| formula | symmetry | system | method | remark | result | experimental value |
|---|---|---|---|---|---|---|
| IrCoSi2 | Pmn2_1 | - | r²SCAN | - | computed band gap 0.0 eV | - |
| CaCdSSe | Pmm2 | - | HSE | - | computed band gap 2.7 eV | - |
| ordered Sn0.375Ge0.625 | P3m1 | - | GFN1-xTB (tight binding) | - | volume 27 Å³ per atom | - |
| Cd2ZnSe3 | I-4m2 | +2% biaxial strain parallel to (001) | r²SCAN | - | hole mass (harmonic mean over directions) 0.251 m_e; energy relative to the unstrained cell 3.254 meV/atom; mean in-plane stress, positive in tension 0.983 GPa | - |
| ferroelectric LiTaO3 | R3c | - | r²SCAN | - | volume 11 Å³ per atom | volume = 10.56 Å³/atom (diffraction) |
| ordered GaTe0.5Se0.5 | P4_2/mcm | - | GGA-PBE | - | energy of formation -0.3 eV per atom | - |
| Pb3Zn3S5Te | P3m1 | - | DFT-LDA | doubtful: it includes the strain energy of another functional's geometry | energy of formation -0.5 eV per atom | - |
| TaMoN2 | P-6m2 | under an applied pressure of 6 GPa | r²SCAN | - | volume 10 Å³ per atom | - |
| rock-salt lithium chloride | Fm-3m | -2% biaxial strain parallel to (001) | PET-MAD-S 1.6 (machine-learned potential) | - | energy relative to the unstrained cell 3.110 meV/atom; mean in-plane stress, positive in tension -1.550 GPa | - |
| NiZnSn8 | C222 | +1.5% biaxial strain in the (100) plane | DFT-LDA | - | density of states within about 0.2 eV of the Fermi level 0.486 states/eV per atom | - |
| K3GdO3 | C2/m | - | PBE+U | - | energy of formation -2.2 eV per atom | - |
| WSn4S10 | P-3m1 | - | rVV10 | - | volume 23 Å³ per atom | - |
| ordered IrAuGa1.5Al1.5 | Pm | - | PET-MAD-S 1.6 (machine-learned potential) | - | shear modulus (Hill average) 55.02 GPa; Young's modulus (Hill average) 145.1 GPa | - |
| ordered Hf0.5Zr0.5SiSe4 | C222 | - | GGA-PBE | doubtful | hole mass (harmonic mean over directions) 0.726 m_e | - |
| Co3SeSn2S | R3m | - | PET-OMat-S (machine-learned potential) | - | lowest optical phonon at the zone centre (negative if imaginary) 96.25 cm⁻¹ | - |
| V2CO | R-3m | - | GGA-PBEsol | - | lattice constant a 2.933 Å; lattice constant c 14.61 Å; density 5.945 g/cm³; mean distance to the nearest neighbour 2.038 Å; shortest distance from C to its first shell of neighbours 1.985 Å; longest distance from C to its first shell of neighbours 1.985 Å | - |
| ditantalum pentoxide (Ta2O5) | Pmmn | +3% biaxial strain parallel to (100) | GGA-PBEsol | - | hole mass (harmonic mean over directions) 2.584 m_e; energy relative to the unstrained cell 25.77 meV/atom; mean in-plane stress, positive in tension 9.317 GPa | - |
| Ga5Al3N8 | P3m1 | - | PET-MAD-S 1.6 (machine-learned potential) | - | energy of formation -1.0 eV per atom | - |
| CoNiGe2 | Pmc2_1 | - | r²SCAN | - | volume 13 Å³ per atom | - |
| ordered Sn0.75Si0.25O2 | P2/m | under an applied pressure of 20 GPa | DFT-LDA | - | computed band gap 2.4 eV | - |
| InHF2 | P4/mmm | -1.5% biaxial strain in the (001) plane | PET-OMAD-S (machine-learned potential) | - | energy relative to the unstrained cell 6.089 meV/atom; mean in-plane stress, positive in tension -4.118 GPa | - |
| Ta4NbVN6 | P-6 | - | GGA-PBEsol | - | density of states within about 0.4 eV of the Fermi level 0.194 states/eV per atom | - |
| Ba2SrTi3O9 | Cmmm | - | r²SCAN | - | volume 13 Å³ per atom | - |
| CsKSiF6 | F-43m | uniaxial [110] strain of +1.5%, laterally clamped | GGA-PBEsol | - | mean distance to the nearest neighbour 2.008 Å; shortest distance from F to its first shell of neighbours 1.711 Å; longest distance from F to its first shell of neighbours 1.712 Å | - |
| Ti2HgN2 | P4mm | - | rSCAN | - | density of states within about 0.2 eV of the Fermi level 0.438 states/eV per atom | - |
| barium ferroniobate (Ba2FeNbO6) | P4/mmm | uniaxial [001] strain of +3.6%, laterally clamped | PET-OMat-S (machine-learned potential) | not the ground state | energy relative to the unstrained cell 9.664 meV/atom; uniaxial stress, positive in tension 5.743 GPa | - |
| ZnSnO2 | P4mm | at 6 GPa | B3LYP | - | computed smallest direct gap 2.611 eV | - |
| ordered W0.75Mo0.25Si2 | C2/m | - | GGA-PBE | - | density of states within about 0.4 eV of the Fermi level 0.125 states/eV per atom | - |
| ordered YSc0.5Al0.25In0.25N2 | Pm | - | HSE | - | computed smallest direct gap 1.652 eV | - |
| ordered Ge1.5Si1.5N4 | Pm | -0.75% biaxial strain parallel to (001) | GGA-PBEsol | doubtful | hole mass (harmonic mean over directions) 1.430 m_e | - |
| Y7GaN8 | P3m1 | lattice fixed to that of In7GaN8 | GGA-PBEsol | - | mean electron mass 0.39 electron masses | - |
| NiAl6 | I4/mmm | - | PET-OMat-S (machine-learned potential) | - | volume 15 Å³ per atom | - |